DFT results

When wurtzite-derived Zn2PN3 is calculated with strained cells' levels (r2SCAN, without spin-orbit coupling), the hole deformation potential is 1.4 eV. We ran DFT-HSE06 on Ca3Al2O6 (space group I4/mmm) and found that its calculated Eg is 4.2 eV. When LiVO3 (space group R-3) is calculated with DFT-r2SCAN, the shear modulus of elasticity is 56 GPa and the Young's modulus E is 141 GPa. When Sr3In4Al2 (space group Cm) is calculated with G₀W₀@r2SCAN, the excited-electron lifetime at 2 eV from one-shot GW is 7.6 fs, the G₀W₀ IMFP for 2 eV electrons is 3.4 nm, the G₀W₀ IMFP for 5 eV electrons is 0.72 nm, the quasihole lifetime at 2 eV from one-shot GW is 6.6 fs and the hole IMFP at 2 eV (G0W0) is 2.6 nm. When foordite SnNb2O6 is calculated with DFT-r2SCAN, the bulk modulus K is 112 GPa. When Sn2Sb2Se5 (space group Pnma) is calculated with DFT-r2SCAN, the V/N is 29 A^3/atom. We ran DFT-r2SCAN on orthorhombic Ba2In2O5 and found that its r2SCAN phonon thermal conductivity in the a direction at room temperature from Boltzmann transport theory is 2.72 W/(m K), its lattice thermal conductivity along the b axis at room temperature (BTE, r2SCAN) is 2.63 W/(m K), its c-axis lattice thermal conductivity at room temperature from the Boltzmann transport equation with r2SCAN is 2.94 W/(m K), its phonon mean free path at 50% cumulative lattice thermal conductivity at room temperature (BTE, r2SCAN) is 45.3 nm, its isotropic average of the lattice thermal conductivity tensor at room temperature without isotopic disorder (phonon Boltzmann equation, r2SCAN meta-GGA) is 2.77 W/(m K) and its four-phonon contribution to the total scattering rate of heat-carrying phonons at room temperature (BTE, r2SCAN) is 8.2 %. We ran r2SCAN+U on CuFeO3 (space group Pnma) and found that its shear modulus of elasticity is 27 GPa and its Young's modulus E is 67 GPa. When K2Te3 (space group Cmc21) is calculated with DFT-HSE06, the calculated Eg is 1.1 eV. We ran DFT-r2SCAN on Ni8AlSi2 (space group R-3c) and found that its density is 7.73 g/cm³, its E_hull (compound itself excluded from the hull) is 51 meV/atom, its E_coh is 4.97 eV atom⁻¹ and its DOS at EF is 0.64 per eV per atom. We ran a calculation of effective masses (r2SCAN on HSE06's structure, without spin-orbit coupling) on GaAlI4 (space group Pnna) and found that its m*_DOS,e is 1.08 m_0, its hole density-of-states effective mass is 5.93 m_0, its ⟨mh*⟩ is 5.65 m_0, its closest approach in energy of the next band to the lowest conduction band in the vicinity of the CBM is 0.00 eV, its electron effective mass in the lightest direction is 0.57 m_0 and its heaviest principal electron mass is 2.20 m_0. When Hf3CSb (space group Cmcm) is calculated with isotropic Eliashberg theory in PBEsol, the superconducting Tc within the isotropic approximation to Eliashberg theory is 0.0 K. When LaGdO2 (space group R-3m) (temperature: 300) is calculated with Boltzmann equation in PET-OMat, on a structure that the potential relaxed and DFT didn't, the MLIP-predicted mean relative line width of the phonon modes at room temperature from the Peierls-Boltzmann equation is 0.48 %, the fractional contribution of the wave-like channel to κph at room temperature from the BTE using a machine-learning potential (MLP) is 0.39 %, the fraction of the scattering of heat-carrying phonons arising from four-phonon (4ph) processes at room temperature in a Boltzmann transport calculation with a machine learning interatomic potential (MLIP) is 38.3 % and the MFP below which phonons contribute 50% of κ_lat at room temperature (ML potential, BTE) is 61.3 nm. We ran r2SCAN+rVV10 on Ag2CdZn3Ga2S8 (space group P1) and found that its bulk modulus K is 74 GPa. We ran PBEsol+DMFT at 600 K with no U on the anions, paramagnetic, at long wavelengths on 6H hexagonal perovskite Ba3Fe2WO9 (double counting: following, bands: pbesol, kelvin: 600, wavelength: 633) and found that its long-wavelength refractive index from DMFT is 2.237. When Pd2GaTe (space group P21/c) is calculated with DFT-r2SCAN, the spectral width of the hyperbolic region is 0.00 eV, the chroma C* is 4.5, the CIE L* is 77, the CIELAB red–green component is -2, the yellowness (b*) is 4 and the smallest eigenvalue of the plasma frequency tensor is 2.61 eV. When Mo3Sb2O12 (space group P21/c) is calculated with DFT-HSE06, the calculated minimum direct band gap is 3.87 eV, the calculated band gap in the presence of spin-orbit coupling is 3.83 eV, the density is 4.63 g/cm³ and the E_hull (compound itself excluded from the hull) is 5 meV/atom. We ran r2SCAN+rVV10 on TlCu2Te2 (space group I4/mmm) and found that its density is 8.03 g/cm³, its E_hull (compound itself excluded from the hull) is -26 meV/atom, its E_coh is 3.31 eV atom⁻¹ and its DOS at EF is 0.33 per eV per atom. When BaLa2ZnO5 (space group I4/mcm) is calculated with DFT-HSE06, the V/N is 15 A^3/atom. In the lab, it shows a volume of 15.38 Å³/atom (diffraction). We ran optB86b-vdW on Li2SbF5 (space group Cm) and found that its density is 3.38 g/cm³ and its E_hull (compound itself excluded from the hull) is 25 meV/atom. We ran r2SCAN with independent particles and HSE06's gap, at 589 nm on double perovskite Sr2YSbO6 and found that its optical birefringence at λ = 589 nm (provided ħω is below the direct bandgap) is 0.010 and its index of refraction at λ = 589 nm (if hν is below the direct bandgap) is 1.89. We ran DFT-r2SCAN on the (110) surface of ScCo3C (space group Pm-3m) and found that its WF is 4.0 eV. When the (001) surface of Zn2Sn2As3N (space group C2) is calculated with DFT-r2SCAN, the surface formation energy is 0.6 J/m². When VOs (space group Pm-3m) is calculated with DFT-r2SCAN, the bulk modulus K is 296 GPa.